Computed values

| Crystal | Symmetry | Case | Theory | Volume [Å³/atom] | measured |
|---|---|---|---|---|---|
| tetragonal ordered K$_{1.5}$Na$_{0.5}$Se | No. 115 | - | optB88-vdW | 34.8 | - |
| monoclinic InAg$_{4}$Sn intermetallic | No. 12 | - | PET-OMat-S (machine-learned potential) | 20.1 | - |
| rhombohedral InGaSSe | No. 160 | - | PET-OMat-S+D3(BJ) (machine-learned potential) | 25.1 | - |
| trigonal Al$_{3}$AsSb$_{2}$ | No. 156 | (0001) biaxial strain, ε = -0.8% | PET-MAD-S 1.6 (machine-learned potential) | 27.0 | - |
| Sc2PN | R-3m | - | N12 | 13.9 | - |
| In2O3 | C2/m | -3% uniaxial strain along [100] | HSE06 | 12.1 | unstrained In2O3 (R-3c): volume = 12.61 Å³/atom (diffraction) |
| Sc2Ag3 | I4/mmm | at 2.5 GPa | mBEEF | 18.8 | - |
| orthorhombic Cu$_{2}$SiO$_{3}$ | No. 44 | - | r²SCAN | 10.7 | - |
| orthorhombic potassium mercury indium selenide KHg$_{2}$InSe$_{4}$ | No. 23 | - | sX-LDA | 29.2 | - |
| monoclinic CdGeAsSb | No. 9 | - | optB88-vdW | 30.0 | - |
| LiCu3TiTe4 | P-43m | +1.5% biaxial strain in the (111) plane | PET-MAD-S 1.6 (machine-learned potential) | 25.5 | - |
| tetragonal scandium sulfide Sc$_{3}$S$_{4}$ | No. 139 | - | r²SCAN | 19.7 | - |
| ilmenite-type magnesium metagermanate | - | -0.5% strain applied along the [0001] axis | PET-OMat-S (machine-learned potential) | 10.1 | unstrained MgGeO3 (R-3): volume = 9.67 Å³/atom (diffraction) |
| tetragonal ZrNb$_{2}$W intermetallic | No. 123 | - | GGA-PBEsol | 18.0 | - |
| 8H-carborundum | - | pressurized to 6 GPa | GGA-PBEsol | 10.1 | SiC (8-layer polytype, P63mc) at ambient pressure: volume = 10.34 Å³/atom (diffraction) |
| tetragonal NbZr$_{2}$Zn$_{3}$ intermetallic | No. 123 | - | HSE06 | 17.7 | - |
| L12 TiPd$_{3}$ | - | -1.5% strain applied along the [111] axis | HSE06 | 14.6 | unstrained TiPd3 (Pm-3m): volume = 13.94 Å³/atom (diffraction) |
| orthorhombic indium aluminum arsenide InAl$_{2}$As$_{3}$ | No. 44 | pressurized to 4 GPa | LDA | 22.9 | - |
| hexagonal WNbCSn | No. 187 | - | rev-vdW-DF2 | 15.3 | - |
| monoclinic distrontium silicate | No. 11 | - | r²SCAN | 14.8 | - |
| rhombohedral AISe | No. 166 | (11$\bar{2}$0) biaxial strain, ε = +1.5% | r2SCAN+D4 | 22.6 | unstrained AgInSe2 (I-42d): volume = 27.00 Å³/atom (diffraction) |
| tetragonal magnesium zinc rhodium nitride MgZnRh$_{2}$N$_{2}$ | No. 123 | - | SG4 | 11.8 | - |
| cubic calcium tin oxide Ca$_{6}$SnO$_{8}$ | No. 225 | - | r²SCAN | 14.5 | - |
| Ru3Ir | Pmm2 | - | GGA-PBEsol | 13.5 | - |